Pb6CdSTe6 [R3m]
functional: MACE-MPA-0 (machine-learned potential)
atomic volume: 33.2 Å³/atom

Nb2O5 [Pmmn]
functional: r2SCAN+D3(BJ)
atomic volume: 13.9 Å³/atom
lab value: Nb2O5 (C2/c): volume 11.91 Å³/atom (diffraction)

BiSbTe3 [P2/m, no. 10]
functional: PET-OMAD-S+D3(BJ) (machine-learned potential)
atomic volume: 30.6 Å³/atom

PtTiO4 [I4_1md, no. 109]
functional: r²SCAN
atomic volume: 10.7 Å³/atom

Zn3MgSe2Te2 [P3m1, no. 156], at a pressure of 6 GPa
functional: PBEsol+U+D3(BJ)+SOC
atomic volume: 23.3 Å³/atom

AlGa2Ti [I-4m2, no. 119]
functional: SevenNet-l3i5 (machine-learned potential)
atomic volume: 16.0 Å³/atom

PdAuNiSn2 [P3m1]
functional: PBEsol
atomic volume: 18.0 Å³/atom

AuKCsP [Ama2, no. 40]
functional: LDA
atomic volume: 29.2 Å³/atom

CsRhTe2 [R-3m]
functional: PBEsol
atomic volume: 29.8 Å³/atom

Nb2MoHfGe2 [I4mm, no. 107]
functional: r²SCAN
atomic volume: 17.4 Å³/atom

BiHgSb [P3m1, no. 156]
functional: PBEsol
atomic volume: 29.1 Å³/atom

Cu3Ni [P4/mmm, no. 123]
functional: r2SCAN+rVV10
atomic volume: 11.0 Å³/atom